formula & space group & case & theory & remark & result & observed \\
\hline
fluorite-type lutetium dihydride & - & - & r2SCAN & - & E_f -0.77 eV/atom & formation enthalpy -49.5 kcal/mol (from dissociation pressures) \\
YSc2InN4 & I4/mmm & +1% uniaxial strain along [110] & PBEsol on HSE06 bands with spin–orbit coupling & - & electron mobility averaged over all directions at 300 K 216.7 cm2/V·s; electron mobility parallel to the applied stress at 300 K 297.9 cm2/V·s & - \\
zinc metasilicate & C2/m, monoclinic & - & HSE06 & - & computed band gap 4.84 eV & - \\
ZrAuCl6 & P-1 & - & vdW-DF3-opt2 & - & DOS within ~0.2 eV of EF 0.574 states/eV per atom & - \\
lithium radium antimonide (Li4RaSb2) & R-3m, rhombohedral & - & PBEsol & - & softest optical mode frequency at q = 0 (negative if unstable) 59.23 cm-1 & - \\
Na2AgBi intermetallic & Cmcm, orthorhombic & - & r2SCAN & - & E_f -0.36 eV/atom & - \\
MgYZn2In intermetallic & I-4m2, tetragonal & - & HSE06 & without LO-TO splitting & highest optical phonon frequency at Γ 255 cm-1 & - \\
manganese platinum fluoride (MnPtF6) & R-3, rhombohedral & - & r2SCAN & - & highest spin magnetic moment among all atomic sites 4.252 μ_B & - \\
Mg5Zn & P-6m2 & - & optB86b-vdW & - & DOS within ~0.2 eV of EF 0.399 states/eV per atom & - \\
Ta4Nb3V intermetallic & P4/mmm, tetragonal & - & vdW-DF3-opt2 & - & computed band gap 0.00 eV & - \\
Sr3BPO3 & P63/mmc & - & r²SCAN+D3(BJ) & - & static dielectric constant 11.5 & - \\
Cd3PBrI2 & Pm, monoclinic & uniaxial strain ε = +1.5% along [010] & PBEsol & - & E_strained − E_unstrained 0.812 meV atom⁻¹; uniaxial normal stress (compression negative) 0.506 GPa & - \\
MgYAl4 intermetallic & P-3m1, trigonal & - & PBEsol & - & basal-plane resistivity due to electron-phonon scattering at 300 K 23.77 micro-ohm cm; phonon-limited electrical resistivity ρc at 300 K 28.29 micro-ohm cm; λe-ph 0.350; mean free path le of conduction electrons at 300 K 7.665 nm & - \\
actinium indium selenide (AcInSe2) & P21/m, monoclinic & - & PBEsol & - & volume per atom 27.7 Å³ per atom & - \\
TaCr2 intermetallic & Fd-3m, cubic & - & optB88-vdW & - & volume per atom 13.8 Å³ per atom & TaCr2 (P63/mmc): volume 14.11 Å³/atom (diffraction) \\
AlMo2TiC2 MAX phase & - & - & HSE06 & doubtful: it includes the strain energy of another functional's geometry & E_f -0.54 eV/atom & - \\